{"compound": "VMo3SSe7", "space_group": "Pm", "method": "rev-vdW-DF2", "ΔEf [eV per atom]": -0.72}
{"compound": "orthorhombic Sr-Mg-Cu compound SrMg2Cu", "space_group": "Cmcm", "method": "BEEF-vdW", "cell volume per atom [Å³ per atom]": 25.7}
{"compound": "Ta9Ir", "space_group": "C2/m", "system": "+1% uniaxial strain along [010]", "method": "PBEsol", "average DOS within approximately ±0.2 eV of the Fermi level [states/eV per atom]": 0.901, "strain energy [meV atom⁻¹]": 0.976, "σ (uniaxial, tension positive) [GPa]": 1.933}
{"compound": "hexagonal La-Cu-Al compound LaCuAl", "space_group": "P-6m2", "method": "r2SCAN", "cell volume per atom [Å³ per atom]": 22.9}
{"compound": "orthorhombic TeO2", "space_group": "Ima2", "method": "HSE06+D3", "cell volume per atom [Å³ per atom]": 16.7, "experiment": "TeO2 (P41212): volume = 14.66 Å³/atom (diffraction)"}
{"compound": "trigonal SnV2S5Te", "space_group": "P3m1", "system": "(0001) biaxial strain, ε = +1%", "method": "vdW-DF2", "cell volume per atom [Å³ per atom]": 23.3}
{"compound": "tetragonal SrNi2Si2 (strontium nickel silicide)", "space_group": "I4/mmm", "method": "vdW-DF3-opt2", "cell volume per atom [Å³ per atom]": 16.5}
{"compound": "monoclinic Ba3SrPd4Te4 (barium strontium palladium telluride)", "space_group": "C2", "method": "PBEsol", "cell volume per atom [Å³ per atom]": 27.9}
{"compound": "tetragonal Hf2GeSi2", "space_group": "P4/mbm", "method": "OFR2", "average DOS within approximately ±0.2 eV of the Fermi level [states/eV per atom]": 0.677}
{"compound": "C4N4O4Si", "space_group": "P21/c", "method": "optB88-vdW", "calculated Eg (direct) [eV]": 5.771}
{"compound": "monoclinic NaSr2Fe2N3 (sodium strontium iron nitride)", "space_group": "C2/c", "system": "ε_[100] = -1.5%, uniaxial", "method": "PBEsol", "net magnetic moment μ [μ_B/atom]": 0.00}
{"compound": "orthorhombic Ag2GaBSe4", "space_group": "Aem2", "method": "SevenNet-0 (machine-learned potential)", "cell volume per atom [Å³ per atom]": 22.7}
{"compound": "Ti2Ir2Co2CdGa", "space_group": "P-4m2", "method": "PBEsol", "ΔEf [eV per atom]": -0.47}
{"compound": "tetragonal Mn-Au-Cu compound MnAuCu", "space_group": "I4mm", "method": "PBEsol", "ΔEf [eV per atom]": 0.01}
{"compound": "tetragonal Cu-Al compound Cu2Al", "space_group": "I4/mmm", "method": "SevenNet-l3i5 (machine-learned potential)", "cell volume per atom [Å³ per atom]": 12.7}
{"compound": "tetragonal Mn2Co4SiGe", "space_group": "P4/mmm", "method": "HSE06", "remark": "doubtful: it includes the strain energy of another functional's geometry", "ΔEf [eV per atom]": -0.32}
{"compound": "tetragonal SrLaRu2Ge2 (strontium lanthanum ruthenium germanide)", "space_group": "P4mm", "method": "r2SCAN+SOC", "cell volume per atom [Å³ per atom]": 22.7}
{"compound": "orthorhombic Y2ScGaN4 (yttrium scandium gallium nitride)", "space_group": "Pmmm", "method": "EV93", "remark": "doubtful", "average high-frequency dielectric constant": 10.95, "directionally averaged long-wavelength refractive index": 3.309}
{"compound": "Li2BrI", "space_group": "P4/mmm", "method": "HSE06", "electron effective mass [m_0]": 0.34}
{"compound": "monoclinic Sr2YBiO2Te3", "space_group": "Cm", "system": "(001) biaxial strain, ε = -1.2%", "method": "r2SCAN", "cell volume per atom [Å³ per atom]": 27.6}
{"compound": "monoclinic Mn2NbTe4 (manganese niobium telluride)", "space_group": "C2/m", "method": "r2SCAN", "average nearest-neighbor distance at the 9-coordinate Mn site [Å]": 3.074}
{"compound": "cubic Mn2FeAs (manganese iron arsenide)", "space_group": "F-43m", "system": "ε_[111] = +1%, uniaxial", "method": "PBEsol", "net magnetic moment μ [μ_B/atom]": 0.75}
{"compound": "cubic LuCu6N8 (lutetium copper nitride)", "space_group": "Fm-3m", "method": "r2SCAN", "cell volume per atom [Å³ per atom]": 12.6}
{"compound": "tetragonal Ti-Ni-Pt compound Ti5Ni4Pt", "space_group": "P4/mmm", "method": "r2SCAN+rVV10", "calculated E_gap [eV]": 0.00}
{"compound": "monoclinic Ti-W-Ni compound Ti2W3Ni", "space_group": "C2", "method": "v2-sregTM", "average DOS within approximately ±0.2 eV of the Fermi level [states/eV per atom]": 0.895}
{"compound": "TiSn2NbSe8", "space_group": "P3m1", "system": "-3% biaxial strain in the (0001) plane", "method": "OFR2", "average DOS within approximately ±0.4 eV of the Fermi level [states/eV per atom]": 0.288}
{"compound": "monoclinic Ir-Al compound Ir7Al3", "space_group": "C2/m", "system": "(010) biaxial strain, ε = -1%", "method": "optB88-vdW", "average DOS within approximately ±0.2 eV of the Fermi level [states/eV per atom]": 0.495}
{"compound": "triclinic C12H4F4Cl2O2", "space_group": "P-1", "system": "2 GPa", "method": "M06-SX", "calculated Eg (direct) [eV]": 2.695}
{"compound": "tetragonal Ti-Ru-Rh compound Ti4RuRh", "space_group": "P4/mmm", "method": "OFR2", "reflectance (589 nm) [%]": 60.61, "RI at 589 nm": 4.184, "Im(ñ) at 589 nm": 3.952, "RI at 193 nm": 0.964, "Im(ñ) at 193 nm": 2.565}
{"compound": "monoclinic Mo2NiAs (molybdenum nickel arsenide)", "space_group": "P21/m", "system": "with the lattice vectors of Ta2NiAs", "method": "r2SCAN", "average DOS within approximately ±0.2 eV of the Fermi level [states/eV per atom]": 0.669}
{"compound": "OsO4", "space_group": "I-42m", "method": "LDA+U", "single-crystal elastic constant C33 [GPa]": 46.61, "single-crystal elastic constant C44 [GPa]": 17.52, "ν_VRH": 0.250}
{"compound": "Sr3Mn2FeO9", "space_group": "P3m1", "method": "PBEsol", "net magnetic moment μ [μ_B/atom]": 0.27}